Formula & Symmetry & Case & Theory & Remark & Result & experiment \\
\hline
GaB4As3PSb & P1 & -2.4% uniaxial strain along [100] & DFT (PBEsol) & - & elastic strain energy 5.158 meV atom⁻¹; σ_uniaxial (tensile > 0) -4.394 GPa & - \\
Ga2MoWO8F2 & P-4m2 & -0.8% uniaxial strain along [100] & HSE06 hybrid DFT & - & calculated bandgap 4.87 eV & - \\
orthorhombic gallium(II) oxide (GaO) & Imm2, No. 44 & - & MACE-MPA-0 (machine-learned potential) & - & volume 15.9 Å3/atom & - \\
monoclinic Mg₂CdZnSeS₃ & Cm, No. 8 & - & PBEsol+D3(BJ) & doubtful: it includes the strain energy of another functional's geometry & heat of formation -1.04 eV per atom & - \\
orthorhombic KAgCu₂Br₄ & I222, No. 23 & - & GW (G0W0 from r²SCAN) & - & calculated smallest direct gap 3.793 eV & - \\
triclinic BaAlGaO₄ & P1, No. 1 & - & DFT (PBEsol) & - & heat of formation -2.67 eV per atom & - \\
NaBiZr2O6 & R3 & - & HSE06 hybrid DFT & without LO-TO splitting & highest optical phonon frequency at Γ 789 cm^-1 & - \\
orthorhombic CaYAg₂Ga₄ & Amm2, No. 38 & - & rMS-RPBEl & doubtful: it includes the strain energy of another functional's geometry & heat of formation -0.48 eV per atom & - \\
tetragonal LaAgAu₂ & I4/mmm, No. 139 & - & vdW-DF-C09 & - & heat of formation -0.51 eV per atom & - \\
orthorhombic La₂AuAg₃ & Pmm2, No. 25 & - & rMS-RPBEl & - & electronic DOS in a window of about ±0.4 eV centered on the Fermi energy 0.704 states/eV per atom & - \\
Ba2IrZnN & P4/mmm & - & DFT (PBEsol) & without LO-TO splitting & highest optical phonon frequency at Γ 823 cm^-1 & - \\
trigonal WCuAl & P3₁12, No. 151 & - & WC & - & electronic DOS in a window of about ±0.2 eV centered on the Fermi energy 0.617 states/eV per atom & - \\
rhombohedral GaAl₃BP₅ & R3m, No. 160 & +1% (0001) biaxial strain & r2SCAN meta-GGA & without LO-TO splitting & highest optical phonon frequency at Γ 725 cm^-1 & - \\
Ta2VC3 & P4/mmm & - & r2SCAN meta-GGA & - & electronic DOS in a window of about ±0.4 eV centered on the Fermi energy 0.421 states/eV per atom & - \\
CaCu2Ga3 & P6/mmm & - & r2SCAN meta-GGA & - & ρph(300 K) in the ab plane 11.75 μΩ cm; ρph(300 K) along c 9.077 μΩ cm; EPC constant λ 0.356; electron mean free path λ (300 K) 13.08 nm & - \\
L21-Ni₂TiAl & - & - & r2SCAN meta-GGA & - & electronic DOS in a window of about ±0.2 eV centered on the Fermi energy 0.818 states/eV per atom; mean magnitude of the group velocity on the Fermi surface 3.224 10⁵ m/s & - \\
Sr2K3TlO4 & Cm & - & rVV10 & - & crystallographic density Dx 4.300 g/cm³; mean NN distance 2.512 Å; lattice constant a 18.12 Å; lattice constant b 3.748 Å; cell length c 6.424 Å; β (conventional cell) 96.93 ° & - \\
In3VSe4 & I-43m & - & rVV10 & - & calculated bandgap 1.25 eV & - \\
rhombohedral BeMg₂Zn₂Te₅ & R3m, No. 160 & - & HSE06 hybrid DFT & - & heat of formation -0.72 eV per atom & - \\
orthorhombic strontium indium oxide (SrIn₂O₄) & Pnma, No. 62 & - & HSE06 hybrid DFT & - & calculated smallest direct gap 3.551 eV & band gap = 3.6 eV (tunnel structure) \\
SrCaO2 & R-3m & - & PET-OMat-S (machine-learned potential) & - & single-crystal elastic constant C44 62.57 GPa; isotropic Poisson ratio (VRH) 0.228; longitudinal sound speed in the polycrystalline material 6.437 km s⁻¹; speed of sound (shear waves, polycrystal) 3.820 km s⁻¹; Debye temperature (elastic) 501.2 K & - \\
B19 MoRh & Pmma & +2.4% uniaxial strain along [010] & HSE06 hybrid DFT & - & lowest q = 0 optical phonon frequency ν_opt (minus sign if imaginary) -88.43 cm^-1 & - \\
cubic ScIrCoAl & F4̄3m, No. 216 & - & r2SCAN meta-GGA & - & heat of formation -0.79 eV per atom & - \\
monoclinic Ga₃AlN₂SbP & Cm, No. 8 & - & r2SCAN meta-GGA & - & crystallographic density Dx 5.154 g/cm³; mean NN distance 2.095 Å; lattice constant a 7.484 Å; lattice constant b 6.678 Å; cell length c 5.375 Å; β (conventional cell) 90.22 ° & - \\
trigonal Ge₃C & P3m1, No. 156 & -2.4% (101̄0) biaxial strain & r²SCAN+rVV10 & - & volume 16.6 Å3/atom & - \\
tetragonal TaNi & P4/nmm, No. 129 & - & vdW-DF & without LO-TO splitting & highest optical phonon frequency at Γ 222 cm^-1 & - \\
TiMn2Ga & Fm-3m & - & r2SCAN meta-GGA & doubtful & heat of formation -0.29 eV per atom & - \\
hexagonal sodium fluorotitanate (Na₂TiF₆) & P6̄2m, No. 189 & - & DFT (PBEsol) & doubtful & harmonic mean of the directional hole effective masses 5.874 m0 & - \\
N & P-1 & - & DSH & - & calculated smallest direct gap 14.97 eV & N2 (Pa-3): optical gap = 8.5 eV (film, 6 K, VUV absorption) \\
monoclinic AgCoS₂ & C2/m, No. 12 & - & SCAN+rVV10 & - & volume 16.9 Å3/atom & - \\
monoclinic Nb₂V₄N₃ & C2, No. 5 & - & PET-OMat-S (machine-learned potential) & - & speed of sound (shear waves, polycrystal) 3.930 km s⁻¹; Debye temperature (elastic) 576.2 K & - \\
K2InF5 & P4/mmm & - & SG4 & - & lowest q = 0 optical phonon frequency ν_opt (minus sign if imaginary) -74.15 cm^-1; mean electronic dielectric constant ε∞ 1.896; mean long-wavelength refractive index 1.377; Δn (ne − no) 0.032 & - \\